Calculated properties

RPBE run on 2H-PbI2, 2D form, 4 monolayers finished: electron affinity (EA) = 3.65 eV
DFT (PBEsol) run on tetragonal MnNaSb(100) surface (space group P4/nmm, tetragonal), thickness t = 4.3 Å (remark: not the ground state) finished: vacuum work function = 3.29 eV
PET-OMat-S (machine-learned potential) run on orthorhombic ordered GeS0.5Se0.5 (space group Pmn21, orthorhombic), neutral Se antisite on the S site (SeS), (010) biaxial strain ε = +2.4% (indexed on the ordered crystal's axes), 32 atoms per cell, elemental reference states (remark: doubtful: it includes the strain energy of another functional's geometry) finished: E_form = 0.04 eV
HSE06@PBE run on rutile GeO2, neutral F at an interstitial site (F_i), 24 atoms/cell finished: calculated maximum gap around the Fermi energy = 3.074 eV, calculated electronic gap between occupied and empty levels = 3.074 eV, total magnetic moment per cell = 1 μB, maximum atom-resolved spin moment = 0.399 μB; vs expt.: undoped GeO2 (rutile, P42/mnm): band gap 4.68 eV (10 K, optical absorption)
DFT (PBEsol) run on monoclinic Ta3Ge4Si2 (space group C2, monoclinic) finished: formation energy per atom = -0.40 eV atom⁻¹
MACE-MPA-0 (machine-learned potential) run on monoclinic ordered Ge0.25Si0.75O2 (space group C2/m, monoclinic), neutral vacancy on the O sublattice (VO) (site 3 of 3), 36-atom supercell, referenced to the pure elements finished: E_form = 5.81 eV
DFT (PBE) run on tetragonal PdCo2 (space group I4/mmm, tetragonal), Ni on the Pd site (NiPd), x_Ni = 11.1% finished: N(E) within ~0.4 eV of EF = 1.064 states/eV per atom, degree of spin polarisation around EF = -66.02 %, total magnetic moment per cell = 34.17 μB, maximum atom-resolved spin moment = 1.763 μB
WC run on L12 AlZr3(111) surface, thickness t = 7.6 Å (remark: doubtful: it includes the strain energy of another functional's geometry) finished: surface energy = 1.88 J m-2
r2SCAN meta-GGA run on orthorhombic TaAlO4 (space group Cmc21, orthorhombic) finished: volume per atom = 11.9 A^3/atom; vs expt.: TaAlO4 (C2/m): volume 11.73 Å³/atom (diffraction)
rSCAN run on cubic TiC finished: N(E) within ~0.2 eV of EF = 0.129 states/eV per atom
r2SCAN meta-GGA run on InAgTe2 (space group P-421m), (100) surface, 3.7 Å film (remark: doubtful: it includes the strain energy of another functional's geometry) finished: surface energy = 0.27 J m-2
DFT (PBE) run on NbSn2 (space group Fddd) finished: N(E) within ~0.4 eV of EF = 0.517 states/eV per atom
DFT (PBEsol) run on tetragonal GaCdScC2 (space group P-4m2, tetragonal) finished: volume per atom = 15.2 A^3/atom
DFT-LDA run on monoclinic W3Ti3C5 (space group Cm, monoclinic), neutral vacancy on the Ti sublattice (VTi) (site 1 of 2), 33-atom supercell, referenced to the pure elements (remark: doubtful: it includes the strain energy of another functional's geometry) finished: E_form = 5.59 eV
r2SCAN meta-GGA run on monoclinic Nb2Se3(010) surface (space group P21/m, monoclinic), thickness t = 3.4 Å (remark: doubtful: it includes the strain energy of another functional's geometry) finished: surface energy = 0.66 J m-2
DFT (PBE) run on trigonal ordered Cd0.5Zn0.5S0.75Te0.25 (space group P3m1, trigonal) finished: formation energy per atom = -0.58 eV atom⁻¹
r2SCAN meta-GGA run on GeSb2Te4, Sn substituting for Sb (site 1 of 2) in a sheet, 1 in 8 (remark: doubtful) finished: vacuum work function = 4.93 eV
DFT (PBEsol) run on TaMoSe4 (space group P-6m2), As substituting for Se (next to 3 Mo), 1 in 16 (remark: doubtful: it includes the strain energy of another functional's geometry) finished: energy of substitution = 1.43 eV
MACE-MPA-0 (machine-learned potential) run on orthorhombic ordered LuAlGe0.5Si0.5(100) surface (space group Imm2, orthorhombic), thickness t = 4.0 Å finished: surface energy = 0.96 J m-2
DFT (PBEsol) run on orthorhombic ordered Hf0.5Ti0.5O2(100) surface (space group Pmn21, orthorhombic), thickness t = 3.9 Å finished: ionization potential = 7.62 eV
DFT (PBEsol) run on cubic Pb3Zn (space group Pm-3m, cubic) (remark: doubtful: the cell and its end members may not have kept one structure) finished: ΔE_mix vs. Fm-3m Pb and Fm-3m Zn = 146.9 meV atom⁻¹
PW91 run on trigonal SnPb2S3 (space group P-3m1, trigonal) finished: calculated electronic gap between occupied and empty levels = 0.193 eV
AM05 run on tetragonal V5S4(110) surface (space group I4/m, tetragonal), thickness t = 12.5 Å (remark: doubtful: it includes the strain energy of another functional's geometry) finished: surface energy = 1.05 J m-2
r2SCAN meta-GGA run on hcp Ag(0001) surface (space group P63/mmc, hexagonal), thickness t = 4.7 Å (remark: doubtful: it includes the strain energy of another functional's geometry) finished: surface energy = 0.85 J m-2; vs expt.: Ag (Fm-3m): mean surface energy 1.14 J/m² (crystal-vapour)